Crystal; Space group; Case; experiment; Method; Calculated electronic band gap [eV]
body-centered cubic Nb; -; P = 6 GPa; Nb (Im-3m) at ambient pressure: band gap = 0 eV (a metal, no gap); PBE; 0.00
MgGeN2; No. 156; biaxially strained by -3% in the (0001) plane; MgGeN2 (Pna21): band gap = 4.28 eV (film, optical transmittance); HSE06; 1.76
ZnGeN2; No. 166; biaxially strained by -3.6% in the (0001) plane; unstrained ZnGeN2 (Pna21): band gap = 3.4 eV (photoluminescence); PBE; 0.85
wurtzite GaP; -; -; GaP (P63mc): band gap = 2.19 eV (nanostructure, film, 10 K, photoluminescence excitation); GLLB-SC; 2.27
C15 HfW2; -; uniaxially strained by +1% along [111], zero transverse strain; -; optB88-vdW; 0.00
vacancy-ordered double perovskite Cs2SnCl6; -; P = 3 GPa; Cs2SnCl6 (Fm-3m) at ambient pressure: optical gap = 4.66 eV (diffuse reflectance); LDA; 2.04
inverse perovskite Sr3NSb; -; -; optical gap = 1.15 eV (at an unstated temperature, by diffuse reflectance, on a powder); HSE06@PBE; 1.16
cubic CaF2; -; -; band gap = 12.6 eV; HSE06; 9.48
B2 ScAg; -; P = 5 GPa; -; r²SCAN; 0.00
AlB2N2P; No. 119; -; -; r2SCAN+rVV10; 1.38
In2AlPAs2; No. 119; -; -; HSE06; 1.46
SrCd2Sb2; No. 164; -; -; AM05; 0.00
InB3N4; No. 215; biaxially strained by +0.75% in the (001) plane; -; GFN1-xTB (tight binding); 3.71
rhombohedral CdTiO3; -; -; CdTiO3 (R-3): band gap = 4.0 eV (film, 151.04 nm, UV-Vis transmission); PBEsol; 2.98
alpha-MoB2; No. 191; lattice parameters set to NbB2 values; unstrained MoB2 (hexagonal, P6/mmm): band gap = 0 eV (metallic, no gap); r²SCAN; 0.00
SnSi5; I-4m2; -3% biaxial strain in the (001) plane; -; B3LYP; 1.30